GaAl5Sb3As3 [No. 156]
functional: mBEEF
electron effective mass: 0.09 m_e

La2Ni2ON3 [No. 69]
functional: r²SCAN
density: 7.206 g/cm3
average nearest-neighbour interatomic distance: 2.080 angstrom
a: 7.057 angstrom
unit-cell parameter b: 7.548 angstrom
c lattice constant: 7.843 angstrom
average nearest-neighbor distance around O (CN = 2): 2.013 angstrom

BaSiP2O8 [C2/m], -1% uniaxial strain along [010]
functional: PBEsol
ε(0): 8.7

yttrium iron gallium carbide (YFe2Ga2C) [No. 123], (001) biaxial strain, ε = +3%
functional: PET-OMat-S (machine-learned potential)
min. optical phonon freq. at Γ (imag. as negative): 151.2 cm-1

tantalum gallium carbide (Ta2GaC) [No. 160]
functional: PET-MAD-S 1.6 (machine-learned potential)
VRH shear modulus G: 98.57 GPa
Hill-averaged Young's modulus: 247.9 GPa
elastic tensor component C11: 280.7 GPa
elastic tensor component C12: 99.17 GPa
elastic tensor component C13: 117.9 GPa
elastic tensor component C33: 306.8 GPa

Ti3Se2Te4 [No. 164]
functional: rVV10
remark: without LO-TO splitting
maximum zone-center phonon frequency (no LO-TO splitting): 269 cm-1

calcium gold aluminum germanide (Ca3AuAl3Ge2) [No. 189]
functional: HSE06
calculated bandgap energy: 0.00 eV

intermetallic Nb2CoIr3 [No. 12]
functional: PET-OMat-S (machine-learned potential)
highest phonon frequency at q = 0 for the cell used in the calculation: 333.6 cm-1

intermetallic RhPt5 [No. 65]
functional: LDA
remark: doubtful: it includes the strain energy of another functional's geometry
ΔE_f: 0.01 eV per atom

lanthanum palladium gallium silicide (LaPdGa2Si) [No. 44]
functional: HSE06
density of states within about 0.2 eV of the Fermi energy: 0.193 states/eV per atom
VRH shear modulus G: 50.87 GPa
Hill-averaged Young's modulus: 130.7 GPa
ν_H: 0.285
polycrystalline longitudinal sound velocity: 4.835 km s⁻¹
isotropic aggregate V_S: 2.652 km s⁻¹

Al5N2P3 [No. 160], -2.4% [11-20] uniaxial strain, lateral dimensions fixed
functional: HSE06
calculated bandgap energy: 0.40 eV

HfNb [P21/m]
functional: r²SCAN
density of states within about 0.2 eV of the Fermi energy: 1.275 states/eV per atom
average electron speed at the Fermi level: 2.953 10⁵ m/s
direction-averaged ω_p: 4.787 eV
orientationally averaged ρλ figure of merit: 8.381 10⁻¹⁶ Ω m²

CoSbS4 [No. 12]
functional: r2SCAN+rVV10
electron effective mass: 1.13 m_e

Ag4Ni [C2/m]
functional: r²SCAN
density of states within about 0.4 eV of the Fermi energy: 0.531 states/eV per atom

TaNb3C2As2 [P3m1], on the lattice of TaNb3C2P2
functional: HSE06
density of states within about 0.2 eV of the Fermi energy: 0.256 states/eV per atom

alpha-silver gallium oxide [No. 166]
functional: PET-OMAD-S+D3(BJ) (machine-learned potential)
remark: without LO-TO splitting
maximum zone-center phonon frequency (no LO-TO splitting): 659 cm-1
observed: highest zone-centre phonon = 674 cm⁻¹ (3-layer polytype, powder, Raman)